- Be2H3BO5 (P1), neutral vacancy on the Be sublattice (V_Be) (site 1 of 2), periodic cell with 33 atoms: HSE06+D3(BJ) calculated largest spacing between adjacent energy levels near the Fermi level 5.142 eV, calculated energy separation between the highest filled and lowest empty states 0.325 eV, net spin magnetic moment per cell 2 μ_B, maximum site-projected spin moment 0.414 μ_B
- double perovskite MgLa2GeO6, K substitutional on La (K_La), on 1 of 6 sublattice sites: DFT (r2SCAN) calculated largest spacing between adjacent energy levels near the Fermi level 4.565 eV, calculated energy separation between the highest filled and lowest empty states 0.000 eV
- cubic BaZrO3 (Pm-3m), Br substitutional on O (Br_O), on 1 of 24 sublattice sites: rev-vdW-DF2 calculated largest spacing between adjacent energy levels near the Fermi level 3.055 eV, calculated energy separation between the highest filled and lowest empty states 0.000 eV; vs experimental value: undoped BaZrO3 (cubic perovskite, Pm-3m): band gap 4.8 eV (powder, UV-visible spectroscopy)
- MgSb4Te7 (P-3m1), neutral vacancy on the Sb sublattice (V_Sb) (site 1 of 2), periodic cell with 48 atoms: TASK calculated largest spacing between adjacent energy levels near the Fermi level 0.481 eV, calculated energy separation between the highest filled and lowest empty states 0.000 eV